Computed values

With SOGGA, we obtain for Pb2GeMgTe4 (space group Cmmm) (at 2 GPa) a calculated band gap E_g of 0.00 eV.
Calculations on cobalt monogermanide (space group P6/mmm) with r2SCAN yield a K_0 of 178 GPa.
Calculations on beta-InSe (space group P63/mmc) (+1% uniaxial strain along [0001]) with rVV10 yield a lowest optical phonon frequency at Γ (imaginary shown as negative) of 15.10 cm^-1.
Calculations on cubic RbNiF3 (space group Pm-3m) with r2SCAN yield a mean atomic volume of 13.4 A^3/atom. When RbNiF3 (P63/mmc) is measured, the volume is 14.09 Å³/atom (diffraction).
With MGGAC, we obtain for Al₂GaB₂Sb₅ (space group R3m) a median optical transition energy E_med of 4.433 eV.
Calculations on Mo₅Ta₂Ti (space group I4/mmm) with PET-MAD-S 1.6 (machine-learned potential) yield a G_VRH of 69.16 GPa, a Hill-averaged Young's modulus of 183.6 GPa, an elastic stiffness c11 of 301.7 GPa, an elastic stiffness c12 of 115.7 GPa, an elastic stiffness c13 of 114.7 GPa and an elastic stiffness c33 of 299.6 GPa.
Calculations on CuAg₇ (space group I4/mmm) with PBEsol (remark: without LO-TO splitting) yield a top zone-centre optical mode of 188 cm^-1.
With OFR2, we obtain for Al₇GaP₂As₆ (space group Pm) a hole effective mass (harmonic mean over directions) of 0.269 m_0.
With HSE06, we obtain for Zr4TaC5 (space group I4/m) a calculated band gap E_g of 0.00 eV.
Calculations on NiLaBaSbO₆ (space group Cm) (under an applied pressure of 8 GPa) with PET-OMat-S (machine-learned potential) yield a mean atomic volume of 12.8 A^3/atom.
With AM05, we obtain for Ca2CN2H2 (space group P-3m1) a formation energy per atom of -0.82 eV/atom.
With HSE06+D3(BJ), we obtain for triclinic niobium trisulphide a calculated band gap E_g of 1.12 eV. As measured, it has a band gap of 1.0 eV (photoconduction edge).